## SnO [P21/c]
rev-vdW-DF2 results
atomic volume: 20.1 Å^3/atom
measured: SnO (P4/nmm): volume 17.48 Å³/atom (diffraction)

## USbSe [P4/nmm]
DFT-PBE results
atomic volume: 25.2 Å^3/atom
measured: volume 25.20 Å³/atom (diffraction)

## CrS$_2$ [P2/c]
DFT-PBE results
atomic volume: 20.4 Å^3/atom

## Cu$_3$BS$_3$ [P6$_3$]
hybrid DFT (HSE06) results
calculated smallest valence-to-conduction band separation at the same k-point: 2.77 eV
mass density: 4.32 g/cm^3
energy above the lowest-energy combination of other phases: 120 meV atom⁻¹

## Rb$_3$LaCl$_6$ [Fm$\bar{3}$m]
DFT (r2SCAN) results
formation energy per atom: -2.38 eV per atom

## K2MgZrS4 [P2/m]
DFT-PBE results
calculated band-gap energy: 1.26 eV

## PbSeO$_4$ [I4$_1$/a]
hybrid DFT (HSE06) results
calculated smallest valence-to-conduction band separation at the same k-point: 4.67 eV
measured: PbSeO4 (P21/c): band gap 4.3 eV (powder, diffuse reflectance)

## V$_2$O$_5$ [Fdd2]
DFT (r2SCAN) results
calculated band-gap energy: 3.14 eV
measured: V2O5 (Pmmn): band gap 2.3 eV